DFT results

In4AgCu2 (R-3m, rhombohedral); BEEF-vdW; calculated VBM–CBM gap 0.0 eV
Zn6S2Te3Se (P1, triclinic), at 1 gigapascals; BEEF-vdW; hole conductivity effective mass (directional harmonic mean) 0.278 m_0
β-ZrSi; PET-OMat-S (machine-learned potential); cell volume per atom 18 A^3/atom; vs experiment: volume = 17.49 Å³/atom (diffraction)
HgCd2S3 (I4/mmm, tetragonal); HSE06 hybrid DFT; calculated VBM–CBM gap 0.0 eV